DFT results

Task: estimate the GGA-PBEsol result for C15 Al$_{2}$Ca in Fd$\bar{3}$m.
Answer: volume per atom 21 Å3/atom
Experimentally, it has a volume of 21.49 Å³/atom (diffraction).

Q: What does GGA-PBEsol give for ordered W$_{0.5}$Mo$_{0.5}$O$_{3}$ in P4/nmm (+0.5% isotropic strain within the (110) plane)?
A: The volume per atom is 14 Å3/atom.

Task: estimate the rSCAN result for TiSnBa$_{2}$O$_{6}$ in Fm$\bar{3}$m.
Answer: volume per atom 13 Å3/atom

Task: estimate the GGA-PBEsol result for PbSbAsO6 in P312 (-1.2% biaxial strain in the (0001) plane).
Answer: volume per atom 14 Å3/atom

Q: What does GGA-PBE give for GaPtFe$_{6}$ in P4/mmm?
A: The volume per atom is 13 Å3/atom.

Task: estimate the GGA-PBEsol result for Ga3AlN2As2 in Cm.
Answer: volume per atom 17 Å3/atom

Task: estimate the GGA-PBEsol result for CoMn in P4/mmm (-1% isotropic strain within the (110) plane).
Answer: volume per atom 10 Å3/atom

Q: What does DFT-LDA give for MgS in P6$_{3}$mc?
A: The volume per atom is 22 Å3/atom.
Measurements on MgS (Fm-3m) find a volume of 17.61 Å³/atom (diffraction).

Task: estimate the MACE-MPA-0 (machine-learned potential) result for ZrTeS$_{5}$ in Amm2.
Answer: volume per atom 32 Å3/atom

Q: What does rev-vdW-DF2 give for SbBP$_{2}$ in P$\bar{3}$m1?
A: The volume per atom is 18 Å3/atom.

Task: estimate the rVV10 result for HfZrO4 in Pc (-1.5% biaxial strain in the (001) plane).
Answer: volume per atom 11 Å3/atom

Task: estimate the GGA-PBEsol result for LiRh2As in Fm-3m (at 12 GPa).
Answer: volume per atom 12 Å3/atom